DFT results

When BaSrAu$_{2}$Sn [C2] is calculated with DFT (r2SCAN), the density is 8.445 g/cm³, the mean distance to the nearest neighbour is 3.065 Å, the mean distance from Ba to its 15 nearest neighbours is 3.688 Å and the mean distance from Sr to its 15 nearest neighbours is 3.682 Å.
We ran DFT-PBEsol on Mn$_{2}$CdSi [P4/mmm] and found that its density is 7.801 g/cm³, its mean distance to the nearest neighbour is 2.510 Å, its lattice constant a is 2.724 Å, its lattice constant c is 7.181 Å and its mean distance from the Cd site to its 14 nearest neighbours is 2.918 Å.
We ran DFT-PBEsol on Sc4AsTe3 [Cmmm] and found that its density is 5.651 g/cm³, its mean distance to the nearest neighbour is 2.761 Å, its lattice constant a is 8.166 Å, its lattice constant b is 11.46 Å, its lattice constant c is 4.005 Å and its mean distance from the Sc site to its 6 nearest neighbours is 2.868 Å.
When Sr$_{2}$PdLiN [P4/mmm] is calculated with DFT-PBEsol, the density is 4.823 g/cm³, the mean distance to the nearest neighbour is 2.463 Å, the lattice constant a is 5.157 Å, the lattice constant c is 3.918 Å and the mean distance from the Li site to its 2 nearest neighbours is 1.959 Å.
We ran DFT (r2SCAN) on AgCuSb$_{2}$ [Amm2] and found that its density is 7.300 g/cm³, its mean distance to the nearest neighbour is 2.703 Å, its lattice constant a is 4.659 Å, its lattice constant b is 4.771 Å, its lattice constant c is 8.493 Å and its mean distance from the Ag site to its 7 nearest neighbours is 2.767 Å.
We ran DFT (r2SCAN) on LiSnH [P2$_{1}$/m] and found that its density is 4.088 g/cm³, its mean distance to the nearest neighbour is 1.891 Å, its lattice constant a is 4.677 Å, its lattice constant b is 4.397 Å, its lattice constant c is 5.374 Å and its β of the conventional cell is 111.4 °.
We ran DFT (r2SCAN) on Cu2Si [P4/nmm] and found that its density is 6.785 g/cm³, its mean distance to the nearest neighbour is 2.373 Å, its lattice constant a is 3.612 Å, its lattice constant c is 5.821 Å and its mean distance from the Cu site to its first shell of neighbours is 2.512 Å.
We ran r2SCAN+rVV10 on Ti$_{3}$S$_{4}$Se$_{2}$ [P3m1] and found that its density is 3.924 g/cm³, its mean distance to the nearest neighbour is 2.446 Å, its lattice constant a is 3.449 Å, its lattice constant c is 17.65 Å and its mean distance from the Ti site to its 6 nearest neighbours is 2.463 Å.
When B$_{5}$N$_{4}$Sb [I-4] is calculated with DFT (r2SCAN), the density is 4.807 g/cm³, the mean distance to the nearest neighbour is 1.655 Å, the lattice constant a is 6.343 Å, the lattice constant c is 3.981 Å and the mean distance from the Sb site to its 4 nearest neighbours is 2.051 Å.
We ran DFT (r2SCAN) on BaMgAlSn$_{2}$ [I-4m2] and found that its density is 4.968 g/cm³, its mean distance to the nearest neighbour is 3.033 Å, its lattice constant a is 4.686 Å, its lattice constant c is 12.97 Å and its mean distance from the Al site to its 4 nearest neighbours is 2.874 Å.
When Zr$_{2}$NbRh [P4/mmm] is calculated with DFT (r2SCAN), the density is 8.308 g/cm³, the mean distance to the nearest neighbour is 2.882 Å, the lattice constant a is 3.315 Å, the lattice constant c is 6.882 Å and the mean distance from the Rh site to its 14 nearest neighbours is 3.070 Å.
When MgZn$_{3}$Te$_{2}$SSe [Amm2] is calculated with DFT (r2SCAN), the density is 4.739 g/cm³, the mean distance to the nearest neighbour is 2.485 Å, the lattice constant a is 4.200 Å, the lattice constant b is 8.311 Å, the lattice constant c is 11.78 Å and the mean distance from S to its 4 nearest neighbours is 2.426 Å.
We ran r2SCAN+D3(BJ) on Hf$_{3}$S$_{2}$ [I4/mmm] and found that its density is 10.81 g/cm³, its mean distance to the nearest neighbour is 2.609 Å, its lattice constant a is 3.472 Å, its lattice constant c is 15.27 Å and its mean distance from the S site to its 5 nearest neighbours is 2.609 Å.
Measurements on Bi2O3 (monoclinic, P21/c) find a density of 9200 kg/m³. When Bi$_{2}$O$_{3}$ [R-3c] is calculated with DFT (r2SCAN), the density is 9.576 g/cm³, the mean distance to the nearest neighbour is 2.244 Å, the lattice constant a is 6.368 Å, the lattice constant c is 13.80 Å and the mean distance from the O site to its 4 nearest neighbours is 2.390 Å.
We ran DFT (r2SCAN) on Al2Ga2SiO8 [C2/m] and found that its density is 4.526 g/cm³, its mean distance to the nearest neighbour is 1.809 Å, its lattice constant a is 11.98 Å, its lattice constant b is 2.885 Å, its lattice constant c is 9.177 Å and its β of the conventional cell is 126.0 °.
We ran DFT (r2SCAN) on SrMgCd$_{2}$Zn$_{2}$ [P-3m1] and found that its density is 5.557 g/cm³, its mean distance to the nearest neighbour is 2.871 Å, its lattice constant a is 4.624 Å, its lattice constant c is 7.546 Å and its mean distance from the Cd site to its 7 nearest neighbours is 2.863 Å.
We ran DFT (r2SCAN) on Ca3PBrI2 [Pm] and found that its density is 2.957 g/cm³, its mean distance to the nearest neighbour is 2.897 Å, its lattice constant a is 6.003 Å, its lattice constant b is 5.050 Å, its lattice constant c is 8.983 Å and its β of the conventional cell is 90.01 °.
When Ta3Au (Pm-3n) is measured, a = 5.22 Å (diffraction). When A15 Ta$_{3}$Au is calculated with DFT (r2SCAN), the density is 17.37 g/cm³, the mean distance to the nearest neighbour is 2.682 Å, the lattice constant a is 5.210 Å and the mean distance from the Au site to its 12 nearest neighbours is 2.913 Å.
When Sc3Al2N5 [C2/m] is calculated with DFT-PBEsol, the density is 4.267 g/cm³, the mean distance to the nearest neighbour is 2.113 Å, the lattice constant a is 10.07 Å, the lattice constant b is 3.046 Å, the lattice constant c is 7.486 Å and the β of the conventional cell is 118.7 °.
When Mg$_{2}$ZnO$_{3}$ [Immm] is calculated with hybrid DFT (HSE06), the density is 4.741 g/cm³, the mean distance to the nearest neighbour is 2.099 Å, the lattice constant a is 2.993 Å, the lattice constant b is 4.226 Å, the lattice constant c is 8.971 Å and the mean distance from the Mg site to its 6 nearest neighbours is 2.106 Å.
When AgPS [Pnma] is calculated with DFT (r2SCAN), the density is 4.568 g/cm³, the mean distance to the nearest neighbour is 2.178 Å, the lattice constant a is 11.98 Å, the lattice constant b is 3.535 Å, the lattice constant c is 5.865 Å and the mean distance from the P site to its 4 nearest neighbours is 2.269 Å.
When HfZrGa [P4/nmm] is calculated with DFT (r2SCAN), the density is 9.202 g/cm³, the mean distance to the nearest neighbour is 2.837 Å, the lattice constant a is 4.026 Å, the lattice constant c is 7.559 Å and the mean distance from the Ga site to its 9 nearest neighbours is 2.893 Å.
When V$_{3}$Ta$_{2}$MoC$_{6}$ [P4mm] is calculated with DFT (r2SCAN), the density is 9.404 g/cm³, the mean distance to the nearest neighbour is 2.074 Å, the lattice constant a is 3.050 Å, the lattice constant c is 12.96 Å and the mean distance from the Mo site to its 6 nearest neighbours is 2.174 Å.
We ran DFT (r2SCAN) on LaYO$_{3}$ [R-3] and found that its density is 5.709 g/cm³, its mean distance to the nearest neighbour is 2.280 Å, its lattice constant a is 5.987 Å, its lattice constant c is 15.51 Å and its mean distance from the Y site to its 6 nearest neighbours is 2.297 Å.
When Sn$_{3}$STe$_{4}$Se [P1] is calculated with rVV10, the density is 5.968 g/cm³, the mean distance to the nearest neighbour is 2.869 Å, the lattice constant a is 7.156 Å, the lattice constant b is 7.160 Å, the lattice constant c is 7.184 Å and the mean distance from Se to its 3 nearest neighbours is 2.848 Å.
We ran DFT (r2SCAN) on KRb2InCl6 [No. 148] and found that its density is 2.812 g/cm³, its mean distance to the nearest neighbour is 2.739 Å, its lattice constant a is 7.836 Å, its lattice constant c is 17.90 Å and its mean distance from the Rb site to its 9 nearest neighbours is 3.638 Å.
We ran hybrid DFT (HSE06) on Zn5Hg2S6Se [Imm2] and found that its density is 5.391 g/cm³, its mean distance to the nearest neighbour is 2.409 Å, its lattice constant a is 3.937 Å, its lattice constant b is 3.949 Å, its lattice constant c is 39.60 Å and its mean distance from the Zn site to its 4 nearest neighbours is 2.375 Å.
When Br1 Cs2 I1 K2 O1 [I4mm] is calculated with DFT (r2SCAN), the density is 3.507 g/cm³, the mean distance to the nearest neighbour is 2.974 Å, the lattice constant a is 5.399 Å, the lattice constant c is 18.41 Å and the mean distance from the K site to its 2 nearest neighbours is 2.700 Å.
We ran hybrid DFT (HSE06) on PbYAgS$_{2}$Se [Cmcm] and found that its density is 6.266 g/cm³, its mean distance to the nearest neighbour is 2.646 Å, its lattice constant a is 4.025 Å, its lattice constant b is 13.40 Å, its lattice constant c is 10.75 Å and its mean distance from the Pb site to its 10 nearest neighbours is 3.306 Å.
We ran hybrid DFT (HSE06) on Ba$_{2}$ZnO$_{3}$ [Pnma] and found that its density is 6.262 g/cm³, its mean distance to the nearest neighbour is 2.218 Å, its lattice constant a is 7.630 Å, its lattice constant b is 3.678 Å, its lattice constant c is 14.67 Å and its mean distance from the Ba site to its first shell of neighbours is 2.773 Å.
When HfMo2SiC4 [P3m1] is calculated with DFT (r2SCAN), the density is 7.176 g/cm³, the mean distance to the nearest neighbour is 2.006 Å, the lattice constant a is 3.375 Å and the mean distance from the Hf site to its 4 nearest neighbours is 2.138 Å.
When CdHgS$_{2}$ [P-4m2] (1/1 SL) is calculated with DFT (r2SCAN), the density is 6.090 g/cm³, the mean distance to the nearest neighbour is 2.550 Å, the lattice constant a is 4.182 Å, the lattice constant c is 5.881 Å, the mean distance from Cd to its 4 nearest neighbours is 2.545 Å and the mean distance from Hg to its 4 nearest neighbours is 2.568 Å.